## IrO₂ [#136], (001) face, film thickness 4.7 Å
DFT (PBEsol) results
vacuum work function: 4.85 eV

## tetragonal ZrO₂, (100) face, film thickness 9.0 Å
HSE06@PBE results
theoretical smallest direct gap: 4.979 eV
lab value: ZrO2 (tetragonal, P42/nmc): smallest direct gap 5.87 eV (film, nanostructure, 5 nm layers in Al2O3 nanolaminate, Al2O3 absorption subtracted, optical transmission and reflection)

## SiCO4 [P2], neutral O vacancy (site 3 of 6), 36-atom cell
r2SCAN0 results
theoretical largest spacing between adjacent energy levels near the Fermi level: 6.141 eV
theoretical gap between the highest occupied and lowest unoccupied levels: 6.141 eV

## ZrWS₃Se [#156], neutral S-on-Se antisite defect (S_Se), 24-atom cell, chemical potentials of the pure elements
TPSS results
remark: doubtful: it includes the strain energy of another functional's geometry
E_form: -0.44 eV

## In₄GaAlAs₅P [#8]
PET-OMAD-S (machine-learned potential) results
mean atomic volume: 25.9 Å³/atom

## RbSn₄P₃O₁₂ [#219]
hybrid DFT (HSE06) results
theoretical E_g: 4.90 eV

## GeSi₅N₈ [#6], neutral interstitial N (Nᵢ), 42-atom simulation cell
DFT (r2SCAN) results
M_tot per cell: 1 Bohr magnetons
largest on-site spin moment: 0.216 Bohr magnetons

## HfTiC₂ [#123], F replacing C (F_C) (next to 2 Hf and 4 Ti), site fraction 1/16
SevenNet-0 (machine-learned potential) results
energy of substitution: -3.80 eV

## Pt₂TlS₃ [#164], Cd replacing Tl (Cd_Tl), site fraction 1/6
DFT (PBE) results
remark: doubtful
M_tot per cell: 0.494 Bohr magnetons
largest on-site spin moment: 0.050 Bohr magnetons

## Ga₂PAs [#156], (112̄0) face, film thickness 3.9 Å
DFT (PBEsol) results
valence band maximum below the vacuum level: 5.66 eV

## Y2Hf2O7 [C2/m], (010) surface, 14.1 Å film
DFT-LDA results
theoretical E_g: 3.59 eV

## MoReSe₄ [#8], two-dimensional crystal, 1L nanosheet
DFT-LDA results
vacuum work function: 4.62 eV

## GeBiSbTe₄, B replacing Ge (B_Ge) in a sheet, site fraction 1/4
DFT (PBEsol) results
remark: doubtful
vacuum work function: 4.46 eV

## CaZnF₄ [#88]
HSE06@PBE results
theoretical E_g: 7.73 eV

## TiTaCo₆ [#123]
DFT (PBEsol) results
density of states within about 0.4 eV of the Fermi energy: 1.198 states/eV per atom

## SnSi5C6 [P31m], neutral C vacancy (site 3 of 3), 36-atom cell
DFT (PBEsol) results
remark: doubtful
M_tot per cell: 0.213 Bohr magnetons
largest on-site spin moment: 0.008 Bohr magnetons

## CdAl₂ [#71]
MACE-MPA-0 (machine-learned potential) results
remark: doubtful: it relaxed to a cell whose proportions differ from the given one's by over 8%
enthalpy of formation: 0.15 eV atom⁻¹

## InP, slab model of the (110) surface, approximately 8 Å thick
PBE+D3 results
valence band maximum below the vacuum level: 5.31 eV

## Cd₃MgZn₂S₄Se₂ [#156]
SevenNet-0 (machine-learned potential) results
enthalpy of formation: -0.77 eV atom⁻¹

## TiMo₂CrB₄ [#38]
DFT (r2SCAN) results
density of states within about 0.4 eV of the Fermi energy: 0.394 states/eV per atom
spin polarization near E_F: 40.88 %
largest on-site spin moment: 1.808 Bohr magnetons

## alpha-GeSe [#62], two-dimensional crystal, 3 layers thick
HSE06@PBE results
valence band maximum below the vacuum level: 4.81 eV
lab value: GeSe (orthorhombic (GeS-type, Pnma)): ionisation energy 5.47 eV (photoemission)

## IrMoO₅ [#6]
DFT-LDA results
density of states within about 0.4 eV of the Fermi energy: 0.304 states/eV per atom

## 4H-Cu [P63/mmc], (0001) surface, 6.2 Å film
PW91 results
remark: doubtful
density of states within about 0.2 eV of the Fermi energy: 0.346 states/eV per atom

## Ga2AlP2Sb [I-4m2], (100) surface, 8.1 Å film
DFT (PBEsol) results
valence band maximum below the vacuum level: 4.78 eV